Calculations on rhombohedral NaClF6 (space group R-3) with PBEsol+D3 (remark: doubtful) yield an effective mass of electrons of 2.37 mₑ. Calculations on monoclinic SnZrTiSe6 (space group Cm) with r²SCAN+rVV10 yield a calculated band gap of 0.24 eV. Calculations on Pd2NiGe4 (space group R-3m) (on the lattice of Pd2NiSn4) with HSEsol yield a density of states within about 0.2 eV of the Fermi energy of 0.427 states/eV per atom. With DFT-HSE06, we obtain for trigonal Sr2CdZnO2Se2 (space group P3m1) an atomic volume of 22.0 Å3/atom. With DFT-HSE06, we obtain for monoclinic In2GaP2As (space group Cm) an enthalpy of formation of -0.37 eV/atom. Experimentally, LuPo (Fm-3m) has a volume of 29.20 Å³/atom (diffraction). With WC, we obtain for hexagonal LuPo (lutetium polonide) (space group P63/mmc) an atomic volume of 29.6 Å3/atom. Experiment gives unstrained BaNbO3 (Pm-3m) a volume of 13.18 Å³/atom (diffraction). Calculations on cubic perovskite BaNbO3 (space group Pm-3m) (-0.5% isotropic strain within the (111) plane) with PET-MAD-S 1.6 (machine-learned potential) yield an atomic volume of 13.7 Å3/atom. Calculations on monoclinic TiZrSe2Te2 (space group C2/m) with r²SCAN+D3(BJ) yield an enthalpy of formation of -1.17 eV/atom. With PET-MAD-S 1.6 (machine-learned potential), we obtain for orthorhombic PbSn3TeSe3 (space group Amm2) an atomic volume of 29.9 Å3/atom. With rev-vdW-DF2, we obtain for triclinic BiSbS4 (space group P1) (ordered, space group P1, 50% unlike pairs) an enthalpy of formation of -0.38 eV/atom. Experiment gives C30H12O4 (P-1) a volume of 9.88 Å³/atom (298 K, diffraction). Calculations on triclinic C30H12O4 (space group P-1) with rVV10 yield an atomic volume of 9.5 Å3/atom. With DFT-r2SCAN, we obtain for MgTiCl6 (space group P-3) an effective mass of electrons of 3.19 mₑ. When VN (B1, Fm-3m) is measured, the Debye temperature is 420 K (calorimetric, computed per mole of metal atoms only, low-temperature specific heat). When VN (Fm-3m) is measured, the Poisson's ratio is 0.256 (film, VRH average of measured elastic constants). With optB86b-vdW, we obtain for tetragonal VN (vanadium nitride) (space group I41md) an elastic constant C44 of 254.2 GPa, a polycrystalline Poisson's ratio ν (Hill average) of 0.181, an aggregate compressional wave velocity VP of 10.69 km/s, a polycrystalline transverse sound velocity of 6.674 km/s and a Debye characteristic temperature from elastic data of 1073 K. With optB86b-vdW, we obtain for orthorhombic Ag3Cu3Ga2 (space group Pmmm) (remark: doubtful: it includes the strain energy of another functional's geometry) an enthalpy of formation of 0.01 eV/atom. Calculations on Lu3O (space group P6322) with r²SCAN+SOC yield a density of states within about 0.2 eV of the Fermi energy of 0.960 states/eV per atom. Calculations on orthorhombic MgCd3S3Se (space group Pmm2) with SCAN+rVV10 (remark: doubtful: it includes the strain energy of another functional's geometry) yield a ΔE relative to the Pmmm configuration of -4.586 meV/atom. With AM05, we obtain for rhombohedral Li3PtPd8 (space group R-3m) a density of states within about 0.4 eV of the Fermi energy of 0.724 states/eV per atom. Calculations on monoclinic V3Si5Ge (space group C2) with DFT-PBEsol yield a density of states within about 0.2 eV of the Fermi energy of 0.590 states/eV per atom, an isotropic shear modulus μ (Hill approximation) of 150.2 GPa, a Young's modulus E in the Hill approximation of 353.0 GPa, a polycrystalline Poisson's ratio ν (Hill average) of 0.175, an aggregate compressional wave velocity VP of 8.480 km/s and a polycrystalline transverse sound velocity of 5.322 km/s. With DFT-PBEsol, we obtain for tetragonal In3GaP4 (space group I-42m) an isotropic shear modulus μ (Hill approximation) of 36.30 GPa, a Young's modulus E in the Hill approximation of 92.96 GPa, an elastic constant C11 of 102.7 GPa, an elastic constant C12 of 54.45 GPa and an elastic constant C13 of 54.63 GPa. Calculations on LuHI2 (space group P63/mmc) with HSE12s yield a calculated band gap of 3.69 eV. Calculations on MoNi7 (space group Fm-3m) (-3% biaxial strain in the (001) plane) with MACE-MPA-0 (machine-learned potential) yield a strain energy Es of 18.70 meV/atom and a direction-averaged in-plane stress σip (positive for tension) of -9.527 GPa. Calculations on W6Mo3Cr3C7N5 (space group P1) (-0.5% biaxial strain in the (001) plane) with DFT-HSE06 yield a density of states within about 0.4 eV of the Fermi energy of 0.253 states/eV per atom, a strain energy Es of 1.252 meV/atom and a direction-averaged in-plane stress σip (positive for tension) of -4.217 GPa. Calculations on cubic RuPdAs (space group F-43m) with DFT-r2SCAN yield a density of states within about 0.2 eV of the Fermi energy of 0.443 states/eV per atom and a mean Fermi speed of 6.528 10⁵ m/s. With N12-SX, we obtain for tetragonal ZrHfSi (space group I4/mmm) a calculated band gap of 0.00 eV. Calculations on triclinic CsAuS2O8 (space group P-1) (in the RbAuS2O8 lattice) with DFT-HSE06 yield a calculated minimum direct band gap of 3.755 eV. Calculations on Sr10N4SeS3 (space group P1) with SCAN yield a calculated minimum direct band gap of 1.167 eV. Calculations on orthorhombic MoCoNi2Si5 (space group Imm2) with DFT-r2SCAN yield a first-shell Co bond distance (max.) of 2.390 angstrom. Calculations on Pd3Se2 (space group R32) with DFT-HSE06 yield an atomic volume of 18.8 Å3/atom. With HSE12s, we obtain for MnCoHfSi2 (space group I-4m2) a calculated band gap of 0.00 eV. With M08-SO, we obtain for trigonal KFeO6I (space group P312) (P = 5 GPa) a calculated band gap of 6.22 eV. With DFT-r2SCAN, we obtain for triclinic Ag2CdBr2I2 (space group P1) a hole effective mass (harmonic mean over directions) of 0.755 mₑ, an isotropic shear modulus μ (Hill approximation) of 4.34 GPa, a Young's modulus E in the Hill approximation of 11.80 GPa, a polycrystalline Poisson's ratio ν (Hill average) of 0.360 and an aggregate compressional wave velocity VP of 1.991 km/s. Calculations on SnZnS2 (space group P63mc) with DFT-HSE06 (remark: doubtful: it includes the strain energy of another functional's geometry) yield an enthalpy of formation of -0.50 eV/atom.